Calculated properties

HSE06 hybrid DFT gives AuV2 (Fmmm, orthorhombic) a density of states N(E) averaged over approximately E_F ± 0.4 eV of 0.507 states/eV per atom, a shear modulus (VRH average) of 64.21 GPa, a Young's modulus (Voigt–Reuss–Hill average) of 174.4 GPa, an isotropic Poisson ratio (VRH) of 0.358, an isotropic aggregate V_P of 5.031 km/s and a v_t (polycrystal) of 2.367 km/s.
MVS predicts that the (010) surface of Y6BSe3S2 (C2/m) (11.7 Å film) has a work function of 2.33 eV.
r2SCAN meta-GGA gives B substituting for N in LiUN2 (I41/amd) (1 in 16) (remark: doubtful: it includes the strain energy of another functional's geometry) a substitutional energy of 4.75 eV.
GGA-PBEsol predicts that a neutral Mg-site vacancy (V_Mg) (site 1 of 2) in Cd4Mg2Se7Zn (R3m, rhombohedral) (simulation box of 42 atoms) (remark: doubtful: the moment doesn't fit the electron count, so bands are partly filled on this k-mesh) has a net spin magnetisation per cell of 1.127 Bohr magnetons and a maximum local spin moment of 0.166 Bohr magnetons.
r2SCAN meta-GGA predicts that a substitutional Cr impurity (Cr_Ge) in Ge (P-3m1, trigonal) (1 of 36 replaced) (remark: doubtful: the moment doesn't fit the electron count, so bands are partly filled on this k-mesh) has a net spin magnetisation per cell of 2.71 Bohr magnetons and a maximum local spin moment of 3.104 Bohr magnetons.
GGA-PBEsol predicts that Ag2In5Sn (Cm, monoclinic) has a Debye temperature from elastic constants of 106.6 K.
AM05 gives Ti4C3O (Cmmm) a density of states N(E) averaged over approximately E_F ± 0.4 eV of 0.323 states/eV per atom.
GGA-PBEsol gives C4CrV5 (Cm, monoclinic) a formation enthalpy of -0.49 eV/atom.
r2SCAN+rVV10 gives Ge replacing S (Ge_S) in GaS (R-3m, rhombohedral) (1 of 14 replaced) an a of 3.639 Å, a lattice parameter c of 22.76 Å, an average of the 3 shortest interatomic distances from the doping site of 2.359 Å and a change in cell volume per atom of 0.640 %.
r2SCAN meta-GGA gives the (110) surface of NbRu2Al (P4/mmm) (4.4 Å film) an average nearest-neighbour interatomic distance of 2.565 Å, a vertical distance between the film's topmost and bottommost nuclei of 2.274 Å and a shortest interatomic distance d_min of 2.562 Å.
r2SCAN+D3(BJ) gives At6C3In5Lu (P31m, trigonal) a density of states N(E) averaged over approximately E_F ± 0.4 eV of 0.212 states/eV per atom and a ΔH_mix relative to Lu2CAt2 (P-3m1) and In2CAt2 (P-3m1) of -13.54 meV/atom.
GGA-PBEsol predicts that a (100) slab of Au2Cu8Ge (thickness t ≈ 13 Å (ordered-cell indices), Hg substitution at the outermost Au sites) has a density of states N(E) averaged over approximately E_F ± 0.2 eV of 0.371 states/eV per atom.
PET-OMAD-S (machine-learned potential) gives Au4InMgSc2 (R-3m, rhombohedral) a bulk elastic modulus of 105 GPa.
SevenNet-0 (machine-learned potential) predicts that Sb replacing Se (Sb_Se) in CuGePSe (R3m, rhombohedral) (1 of 13 replaced) has a substitutional energy of 0.98 eV.
r2SCAN+SOC predicts that Mg replacing Si (Mg_Si) in orthorhombic PtSi (1 of 16 replaced) has a density of states N(E) averaged over approximately E_F ± 0.4 eV of 0.219 states/eV per atom.
WC predicts that MgMnSeTe (Pmm2, orthorhombic) (remark: doubtful: it includes the strain energy of another functional's geometry) has a ΔH_mix relative to MgMnTe2 (P-4m2) and MgMnSe2 (P-4m2) of 15.38 meV/atom.
GGA-PBEsol gives MgPd3Sc2 (P4/mmm, tetragonal) a density of states N(E) averaged over approximately E_F ± 0.4 eV of 0.558 states/eV per atom.
GGA-PBEsol gives a neutral H interstitial defect (H_i) in Ge14SiSn (R3m, rhombohedral) (simulation box of 48 atoms) (remark: doubtful) a net spin magnetisation per cell of 0.371 Bohr magnetons and a maximum local spin moment of 0.012 Bohr magnetons.
GGA-PBEsol gives InSnZr (Cmcm, orthorhombic) a lowest optical phonon frequency at Γ (imaginary shown as negative) of 66.39 cm^-1.
vdW-DF3-opt2 predicts that a sheet of HfZrS2Se2 (Cm) (1 layer) has an IP of 6.04 eV.
r2SCAN meta-GGA predicts that S2Sb6Te7 (C2/m, monoclinic) (remark: doubtful: the gap is so narrow that the bands may be inverted) has a hole effective mass (harmonic mean over directions) of 0.327 mₑ.
GGA-PBEsol predicts that a neutral Ta antisite on the Ir site (Ta_Ir) in IrTa7 (Pm-3, cubic) (simulation box of 32 atoms) has a density of states N(E) averaged over approximately E_F ± 0.4 eV of 0.931 states/eV per atom.
r2SCAN+rVV10 gives Pt3Se10Zr2 (C2/m, monoclinic) (remark: doubtful) a conduction-band effective mass of 0.68 mₑ.
HSE06 hybrid DFT gives a neutral Se-site vacancy (V_Se) in a sheet of In2SSe (simulation box of 32 atoms) (remark: doubtful) an electron affinity (EA) of 4.38 eV.
GGA-PBEsol gives MgO4Ru (I4_1/a, tetragonal) (remark: doubtful) a mean atomic volume of 10.5 Å3/atom.
revTPSS gives Sb replacing Pb (Sb_Pb) (next to 6 S) in MgPb3S2Se2 (R3m, rhombohedral) (1 of 12 replaced) (remark: doubtful: it includes the strain energy of another functional's geometry) a substitutional energy of 1.50 eV.
optPBE-vdW predicts that the (11-20) surface of TaVB4 (P6/mmm) (6.1 Å film) (remark: doubtful: it includes the strain energy of another functional's geometry) has a surface energy γ of 2.78 J m-2.
PET-OMat-S (machine-learned potential) predicts that AlAu2Cu4GaMg8 (P2/m, monoclinic) has a formation enthalpy of -0.22 eV/atom.
AM05 predicts that a (010) slab of Co2Sn3Y3 (C2/m, monoclinic) (d_slab = 10.8 Å) has a density of states N(E) averaged over approximately E_F ± 0.2 eV of 0.931 states/eV per atom.
HSE06 hybrid DFT predicts that SbTbZr (I4/mmm, tetragonal) has a density of states N(E) averaged over approximately E_F ± 0.2 eV of 0.546 states/eV per atom, a spin polarisation in the vicinity of the Fermi level of -16.23 % and a maximum local spin moment of 6.240 Bohr magnetons. When it is measured, the ordered moment is 5.6 μB (powder, for Tb, 2 K, neutron diffraction).
HISS predicts that a (010) slab of AgInMg2Se4 (Cm, monoclinic) (d_slab = 8.5 Å) has an electron affinity (EA) of 3.93 eV.
GGA-PBEsol gives a (110) slab of AlCr (approx. thickness 11 Å, Zn instead of the outermost Al) (remark: doubtful) a magnetization M of 0.23 Bohr magnetons per atom.